{"formula": "Sn2PdAu", "sg": "No. 164", "case": "with the lattice vectors of AuCuSn2", "xc": "DFT-LDA", "density of states within about 0.2 eV of the Fermi energy [states/eV per atom]": 0.475, "Fermi velocity averaged over the Fermi surface [10⁵ m/s]": 7.958}
{"formula": "GaIn3O6", "sg": "No. 155", "case": "+1.5% (10-10) biaxial strain", "xc": "PET-OMat-S (machine-learned potential)", "mean atomic volume [Å^3/atom]": 12.7}
{"formula": "Ge5SiN8", "sg": "F-43m", "case": "+3% biaxial strain in the (111) plane, other dimensions held", "xc": "DFT (PBE)", "electron effective mass m* [m_e]": 0.26}
{"formula": "CrLiAsCl", "sg": "No. 156", "xc": "DFT (PBE)", "directionally averaged hole effective mass (harmonic mean) [m_e]": 1.786, "highest spin moment of any atom [Bohr magnetons]": 2.884}
{"formula": "Zn3SeTe2", "sg": "P3m1", "xc": "DFT (PBEsol)", "enthalpy of formation [eV atom⁻¹]": -0.47}
{"formula": "AgCoSi2", "sg": "No. 31", "xc": "MACE-MPA-0 (machine-learned potential)", "minimum optical phonon frequency ω_min at the Γ point (imaginary modes negative) [cm^-1]": 80.67}
{"formula": "GeSn2S3Se3", "sg": "No. 156", "xc": "hybrid DFT (HSE06)", "computed minimum vertical band gap [eV]": 1.124}
{"formula": "CdSnO2", "case": "2D form", "xc": "DFT (r2SCAN)", "remark": "without LO-TO splitting", "ω_max(Γ) [cm^-1]": 540}
{"formula": "Ga3Pd2La", "sg": "No. 191", "xc": "PET-OMat-S (machine-learned potential)", "minimum optical phonon frequency ω_min at the Γ point (imaginary modes negative) [cm^-1]": 43.75}
{"formula": "TiSnS4", "sg": "P3m1", "case": "at 1.5 GPa", "xc": "PBE+D3(BJ)", "volume change [%]": -3.712}
{"formula": "silver chromium disulfide (AgCrS2)", "sg": "No. 160", "case": "+2% (0001) biaxial strain", "xc": "DFT (PBE)", "remark": "without LO-TO splitting", "ω_max(Γ) [cm^-1]": 362}
{"formula": "Mo4BCP2", "sg": "P-3m1", "xc": "SevenNet-0 (machine-learned potential)", "minimum optical phonon frequency ω_min at the Γ point (imaginary modes negative) [cm^-1]": 74.65}
{"formula": "Sb2SeTe2", "case": "2D form, in-plane εxx = εyy = +2.4%", "xc": "DFT (PBEsol)", "minimum optical phonon frequency ω_min at the Γ point (imaginary modes negative) [cm^-1]": 49.31}
{"formula": "AuSbO2", "sg": "No. 166", "case": "pressure: 5 GPa", "xc": "DFT-LDA", "remark": "doubtful", "density of states within about 0.2 eV of the Fermi energy [states/eV per atom]": 0.086}
{"formula": "Al2YScO6", "sg": "No. 123", "xc": "DFT (PBEsol)", "enthalpy of formation [eV atom⁻¹]": -3.16}
{"formula": "RuTiO3", "sg": "No. 161", "xc": "DFT (PBE)", "computed energy gap [eV]": 0.32}
{"formula": "Al4In7GaN12", "sg": "P3m1", "xc": "DFT (r2SCAN)", "directionally averaged hole effective mass (harmonic mean) [m_e]": 0.308}
{"formula": "SrGa2", "sg": "P6/mmm", "case": "-4.5% uniaxial strain along [1-100], other dimensions held", "xc": "optB88-vdW", "computed energy gap [eV]": 0.00}
{"formula": "M'-type lutetium orthotantalate", "case": "+1% (001) biaxial strain", "xc": "HSE06@PBE", "computed minimum vertical band gap [eV]": 6.389}
{"formula": "hexagonal diamond Si", "sg": "P63/mmc", "case": "+0.5% biaxial strain in the (10-10) plane", "measured": "unstrained Si (4-layer polytype, P63/mmc): band gap = 1.2 eV (optical transmission)", "xc": "HSE06@PBE", "computed energy gap [eV]": 0.94}
{"formula": "ZnMgGeO4", "sg": "No. 24", "case": "uniaxial [010] strain of +1.2%", "xc": "HSE06@PBE", "computed minimum vertical band gap [eV]": 4.253}
{"formula": "Co6ZrGe3Si3", "sg": "No. 187", "xc": "optB88-vdW", "density of states within about 0.4 eV of the Fermi energy [states/eV per atom]": 0.659}
{"formula": "wurtzite boron nitride", "xc": "non-SCC DFTB (tight binding)", "directionally averaged hole effective mass (harmonic mean) [m_e]": 0.801}
{"formula": "Hg11Ga4P4Cl16", "sg": "C2/m", "case": "+2% uniaxial strain along [001]", "xc": "DFT-LDA", "maximum first-shell Ga–neighbour separation r_max [Å]": 2.188, "mean lateral strain ε_lat [%]": -0.904}
{"formula": "Co2La2O3Se2", "sg": "No. 139", "case": "moments aligned ferromagnetically", "measured": "Co2La2O3Se2 (I4/mmm): ordered moment = 3.53 μB (for Co, neutron powder diffraction)", "xc": "DFT (PBE)", "density of states within about 0.2 eV of the Fermi energy [states/eV per atom]": 0.452, "spin polarisation of the electronic states near the Fermi level [%]": -37.73, "highest spin moment of any atom [Bohr magnetons]": 2.256}
{"formula": "Ba2NF", "sg": "No. 164", "case": "+4.5% biaxial strain in (0001), no Poisson relaxation", "xc": "DFT (PBEsol)", "computed minimum vertical band gap [eV]": 1.496}
{"formula": "MgGeN2", "sg": "P3m1", "case": "+3% biaxial strain in the (0001) plane", "measured": "MgGeN2 (Pna21): band gap = 4.28 eV (film, optical transmittance)", "xc": "RPBE", "computed energy gap [eV]": 0.00}
{"formula": "IrRu", "sg": "No. 187", "xc": "DFT (PBEsol)", "minimum optical phonon frequency ω_min at the Γ point (imaginary modes negative) [cm^-1]": 170.0}
{"formula": "Al4Sr", "sg": "No. 139", "case": "uniaxial [001] strain of -1.5%", "xc": "PET-MAD-S 1.6 (machine-learned potential)", "mean atomic volume [Å^3/atom]": 22.1}
{"formula": "CsCl-type InPd", "xc": "DFT (PBEsol)", "bulk modulus [GPa]": 137}
{"formula": "orthorhombic tridymite (silicon(IV) oxide)", "sg": "No. 20", "case": "-1% (001) biaxial strain", "measured": "unstrained SiO2 (amorphous, fused silica): band gap = 9.0 eV (298 K)", "xc": "GLLB-SC", "computed energy gap [eV]": 9.94}
{"formula": "PbSiAs2", "sg": "No. 160", "case": "+1.5% (0001) biaxial strain", "xc": "r²SCAN+D3(BJ)", "computed energy gap [eV]": 0.16}